Calculated properties

PET-OMat-S (machine-learned potential) gives Na2SeS (P63mc) a mean atomic volume of 24.4 Å³/atom.
r2SCAN+D3(BJ) gives HfPtS4 (P1) (at 3 GPa) a longest Hf bond length in the first coordination shell of 2.580 angstrom and a change in cell volume of -6.939 %.
PBEsol predicts that ZrMnGe (I4/mmm) (+2.25% uniaxial strain along [001], other dimensions held) has a ΔE vs. the undeformed cell of 6.130 meV/atom and an applied uniaxial stress (σ > 0 for tension) of 5.535 GPa.
r2SCAN gives Co4Rh (I4/m) (under 4 GPa) a mean atomic volume of 11.4 Å³/atom.
evGW0@r2SCAN predicts that Ga2TeSe (Ima2) has a calculated band gap of 0.63 eV. Measurements on GaTe0.5Se0.5 (alloy, monoclinic, C2/m) find a band gap of 1.8 eV (nanostructure, photoluminescence).
HSE06 predicts that Ga4AlAs3Sb2 (Imm2) (+0.75% biaxial strain in the (100) plane) has a longest Sb bond length in the first coordination shell of 2.628 angstrom and a relative change in the (100) interplanar spacing of -0.390 %.
WC gives ScHfBi (P4/nmm) a lowest zone-centre optic mode frequency (negative when imaginary) of 59.78 cm⁻¹.
PBEsol gives KAgHgS2 (C2/m) (biaxially strained by +1.5% in the (010) plane) a ΔE vs. the undeformed cell of 1.096 meV/atom and a direction-averaged in-plane stress σip (positive for tension) of 0.475 GPa.
PET-OMat-S (machine-learned potential) predicts that NbCo2Ag (P4/mmm) (P4/mmm ordering, 67% unlike pairs) has a mean atomic volume of 13.8 Å³/atom.
r2SCAN gives YHf2Al4 (I4/mmm) (+1.6% biaxial strain in the (001) plane) a calculated band gap of 0.00 eV.
r2SCAN+D3(BJ) predicts that CuGaN2Se6 (P-31c) has a mean atomic volume of 18.7 Å³/atom.
PET-MAD-S 1.6 (machine-learned potential) gives Cu6BiSbSe8 (Amm2) (under biaxial strain of +3.6% in the (001) plane, other dimensions fixed) a ΔE vs. the undeformed cell of 21.64 meV/atom and a direction-averaged in-plane stress σip (positive for tension) of 3.784 GPa.